Calculated properties

Al<sub>4</sub>AsN<sub>3</sub> (Cm, monoclinic) by r²SCAN+D4 => volume 12.9 Å³/atom
Ca2H3PO6 (P-62m), +1.2% uniaxial strain along [0001] by DFT-r2SCAN (remark: doubtful) => hole mass (harmonic mean over directions) 1.791 m_e
Sn2TiBiO6 (Fm-3m) by DFT-PBEsol => volume 13.8 Å³/atom
TiSrO<sub>3</sub> (P4mm, tetragonal) by DFT-HSE06 => calculated band gap 3.36 eV [expt.: TiSrO3 (Pm-3m): band gap 3.2 eV (298 K)]
ZnMgPI (P3m1, trigonal), under biaxial strain of +1.6% in the (0001) plane by DFT-r2SCAN => energy relative to the unstrained cell 4.166 meV/atom, mean in-plane stress, positive in tension 1.478 GPa
Li4MoO4 (I4/m) by PET-OMat-S (machine-learned potential) => lowest optical phonon at the zone centre (negative if imaginary) 181.4 cm⁻¹
D022 GaMn<sub>3</sub> by DFT-PBE => density of states within about 0.2 eV of the Fermi level 0.723 states/eV per atom, mean Fermi velocity 3.150 10⁵ m/s, spin polarisation near the Fermi level -51.91 %, largest spin moment on one atom 3.169 μB [expt.: ordered moment 2 μB (powder, for Mn, neutron diffraction)]
V3RhB3 (Cmcm) by DFT-PBE => lattice constant a 3.121 Å, lattice constant b 8.297 Å, lattice constant c 10.85 Å
ordered W<sub>0.5</sub>Mo<sub>0.5</sub>S<sub>2</sub>, sheet by DFT-PBE => ionization potential 5.85 eV
Ruddlesden-Popper SnBa<sub>2</sub>O<sub>4</sub>, under biaxial strain of -1.5% in the (110) plane by MACE-MPA-0 (machine-learned potential) => energy relative to the unstrained cell 5.090 meV/atom, mean in-plane stress, positive in tension -3.274 GPa
TaMoN2 (P63/mmc) by rSCAN => volume 10.4 Å³/atom
TaInBa<sub>2</sub>O<sub>6</sub> (P4/mmm, tetragonal) by DFT-PBE (remark: doubtful) => calculated band gap 0.80 eV